First-principles data

PET-OMAD-S (machine-learned potential) gives rhombohedral In3N7Sc4 in #166 (R-3m configuration, 43% heteroatomic pairs) a lowest zone-centre optic mode frequency (negative when imaginary) of 65.30 cm⁻¹.
PBEsol gives B3P2As in I-4m2 (-0.5% uniaxial strain along [100]) (remark: doubtful) an electron band mass of 0.32 m0.
PBE+D3 predicts that rhombohedral N2SiZn in #160 has a K0 of 169 GPa.
SevenNet-l3i5+D3(BJ) (machine-learned potential) predicts that tetragonal AgO2Sb in #99 has an elastic tensor component C11 of 59.46 GPa, an elastic tensor component C12 of 96.38 GPa, an elastic tensor component C13 of 42.89 GPa, an elastic tensor component C33 of 91.24 GPa and an elastic tensor component C44 of 6.78 GPa.
When Bi2O3 (Pccn) is measured, a = 4.955, b = 12.73, c = 5.585 Å (293 K, diffraction, on the paper's own axes). PBE+D3(BJ) gives ε-Bi2O3 in Pccn (remark: doubtful) a lattice constant b of 12.76 Å.
MACE-MPA-0 (machine-learned potential) predicts that Cd4HgTe5 in Imm2 has a lowest zone-centre optic mode frequency (negative when imaginary) of 24.52 cm⁻¹.
PBE predicts that hexagonal Cd2Li in #191 has a volume per atom of 21.0 Å³/atom.
PBE+D3(BJ) gives monoclinic ordered SnS1.5Se0.5 in #8 (P3m1-ordered) a relative energy E_rel (reference: P2/m ordering) of 3.098 meV per atom.
r2SCAN+rVV10 gives orthorhombic BInNP in #38 a near-Fermi-level density of states (DOS, window half-width ≈ 0.4 eV) of 0.204 states/eV per atom.
r²SCAN predicts that a 2D sheet of Hf2S4Se2Zr (+0.8% uniaxial strain along the shortest lattice vector) has an a-axis length of 3.732 Å, a lattice constant b of 19.17 Å, a nearest-neighbor distance averaged over all atoms of 2.570 Å, a height difference Δz between the highest and lowest atoms of 3.151 Å, a shortest center-to-vertex distance in the S coordination polyhedron of 2.535 Å and a d_max from S to its first coordination shell of 2.576 Å.
SevenNet-l3i5 (machine-learned potential) gives orthorhombic GeSc2Se2Te2 in #44 a lowest zone-centre optic mode frequency (negative when imaginary) of -95.54 cm⁻¹.
PET-OMat-S (machine-learned potential) gives ZrTaCu2 in Pmma a volume per atom of 16.3 Å³/atom.
r²SCAN gives trigonal Ag2Au3Pd4Sn3 in #164 (ε_biax = +1.2% in the (11-20) plane) an a-axis length of 4.655 Å, a c of 11.56 Å, a ρ_calc of 12.33 g/cm³, a nearest-neighbor distance averaged over all atoms of 2.772 Å, a shortest center-to-vertex distance in the Ag coordination polyhedron of 2.799 Å and a d_max from Ag to its first coordination shell of 3.343 Å.
rev-vdW-DF2 predicts that monoclinic Mo2NbS8Ta in #6 (-3.6% strain along [010], no Poisson relaxation) has a calculated band gap Eg of 0.00 eV.
In the lab, CdGa2Se4 (I-4) shows a bulk modulus of 41.5 GPa (experimental value quoted from Grzechnik et al.). PBE+D3 predicts that defect chalcopyrite CdGa2Se4 has a K0 of 37 GPa.
SevenNet-0 (machine-learned potential) predicts that rhombohedral O3SnZn in #155 (remark: without LO-TO splitting) has a highest-frequency Γ mode without LO–TO splitting of 617 cm⁻¹.